{"formula": "W6CrV", "sg": "Pmmn", "case": "2:2 superlattice", "xc": "PBEsol", "mean atomic volume [A^3/atom]": 14.9}
{"formula": "cubic CdSe", "sg": "F-43m", "xc": "PET-MAD-S 1.6 (machine-learned potential)", "mean atomic volume [A^3/atom]": 28.9, "measured": "CdSe (P63mc): volume 28.05 Å³/atom (diffraction)"}
{"formula": "AgRuRh2Co2", "sg": "Pmm2", "case": "1 + 1 superlattice", "xc": "PBEsol", "mean atomic volume [A^3/atom]": 13.2}
{"formula": "Sn2Zn3Co2Mg", "sg": "P3m1", "xc": "MACE-MPA-0 (machine-learned potential)", "mean atomic volume [A^3/atom]": 16.2}